Computed values

[r2SCAN] monoclinic Ag(SO₂)(AsF₆) [P2₁/c]: calculated band gap = 2.73 eV
[DD-r2SCANH with spin-orbit coupling] rhombohedral In₇Te₁₀ [R32]: calculated band gap = 1.83 eV
[DD-r2SCANH with spin-orbit coupling] monoclinic ordered In₀.₅GaAl₀.₅O₃ [C2/c]: calculated band gap = 5.21 eV
[HSE06] rock-salt SrTe [Fm3̄m]: calculated band gap = 2.45 eV [lab value: smallest direct gap 3.6 eV (optical spectroscopy)]